Calculated properties

Calculations on reidite-type HfSiO4 with DFT (r2SCAN) (remark: without LO-TO splitting) yield an ω_max(Γ) of 900 cm-1. In experiments on HfSiO4 (I41/amd), the highest zone-centre phonon is 1018 cm⁻¹ (Raman spectroscopy).

With DFT-PBE, we obtain for AlZr2N MAX phase a crystallographic density D_x of 5.62 g/cm3, an E_compound − E_competing phases of 24 meV per atom, an E_coh per atom of 6.38 eV/atom and a N(E_F) of 0.39 per eV per atom.